DFT results

MN15 gives ordered In₀.₂₅Al₀.₇₅P₀.₇₅As₀.₂₅ in Pmm2 (at 1.5 GPa) a calculated E_g^dir of 3.378 eV.
In the lab, unstrained GaN (wurtzite, P63mc) shows a band gap of 3.5 eV (300 K). HSE06 predicts that rock-salt GaN in Fm3̄m (+2% uniaxial strain along [001], other dimensions held) has a calculated E_g^dir of 3.704 eV.
As measured, Al0.2Ga0.8N (alloy, P63mc) has a band gap of 3.81 eV (film, photoluminescence peak). HSE06 predicts that Ga4AlN5 in R3m has a calculated E_g^dir of 3.332 eV and a m_h* (harmonic average over directions) of 0.506 mₑ.
HSE06 gives Ag₂CuSbO₄ in P1 (on the lattice of Ag2CuAsO4) (remark: doubtful) a calculated E_g^dir of 1.040 eV.
In the lab, unstrained AgGaSe2 (chalcopyrite, I-42d) shows a band gap of 1.8 eV (298 K, direct). evGW0@r2SCAN predicts that AgGaSe₂ in P4̄m2 (+0.8% uniaxial strain along [110]) has a calculated E_g^dir of 0.867 eV.
r2SCAN+D3(BJ) predicts that Ga3BSb4 in P-4m2 (remark: doubtful: the gap is so narrow that the bands may be crossed or inverted) has a calculated E_g^dir of 0.124 eV.
B3PW91 predicts that Cu₂MgGeSe₄ in I4̄2m (on the lattice of Cu2CdGeSe4) has a calculated E_g^dir of 1.441 eV.
r2SCAN predicts that PbGe₂Si₅ in Cm (remark: doubtful: the gap is so narrow that the bands may be crossed or inverted) has a calculated E_g^dir of 0.467 eV.
Experiment gives unstrained SrRu2O6 (P-31m) a band gap of 0.4 eV (single crystal, 10 K, Ru L3 RIXS). LDA (VWN) predicts that SrRu2O6 in P-31m (-1.5% biaxial strain in the (0001) plane) (remark: doubtful: the gap is so narrow that the bands may be crossed or inverted) has a calculated E_g^dir of 0.039 eV.
HSE06 gives zinc-blende SiGe in F-43m a calculated E_g^dir of 2.591 eV.
GW (G0W0@r2SCAN) predicts that ordered Cd₀.₆Hg₀.₄S₀.₈Te₀.₂ in Imm2 (-1.5% biaxial strain in the (100) plane) has a calculated E_g^dir of 0.733 eV.
r2SCANh gives LiYS₂ in I4₁/amd a calculated E_g^dir of 3.010 eV.
In the lab, Mg3N2 (anti-bixbyite, Ia-3) at ambient pressure shows a band gap of 2.8 eV. HSE06 predicts that Mg₃N₂ in R3̄c (at 4 GPa) has a calculated E_g^dir of 2.535 eV.
HISS predicts that Pb₇SSe₅Te in R3m has a calculated E_g^dir of 0.834 eV.
PBEsol predicts that MgZn2In2O6 in R3m (on the lattice of CdZn2In2O6) has a calculated E_g^dir of 0.590 eV.
evGW0@r2SCAN gives K₂NaH₂F in Cm (+2.4% biaxial strain in the (001) plane) a calculated E_g^dir of 6.643 eV.
DD-PBE0 predicts that Li₂Pb₂Se₃ in C2/m has a calculated E_g^dir of 1.701 eV.
HSE06 gives SnBi₄S₇ in P3̄m1 (-1.2% uniaxial strain along [11-20]) a calculated E_g^dir of 1.137 eV.
HSE06 gives ordered In₀.₄Ga₀.₄Al₀.₂As in I4̄m2 a calculated E_g^dir of 1.092 eV and a m_h* (harmonic average over directions) of 0.140 mₑ.
N12-SX predicts that CsRbLi2ZrSe4 in P2 has a calculated E_g^dir of 3.526 eV.
HSE06 predicts that BaSiP₂O₈ in C2/m (-3% uniaxial strain along [010]) has a calculated E_g^dir of 7.334 eV.
M05-2X gives Sc₃BiSeTe₅ in Cm (+2% biaxial strain in the (100) plane) a calculated E_g^dir of 3.569 eV.
GW (G0W0@PBE) predicts that CsRbHCl in R3m (+1.6% biaxial strain in the (0001) plane, other dimensions held) has a calculated E_g^dir of 5.696 eV.
In experiments on NaNO2 (Imm2), the optical gap is 3.14 eV (293.15 K, optical absorption edge). PBEsol gives ferroelectric NaNO₂ a calculated E_g^dir of 2.604 eV.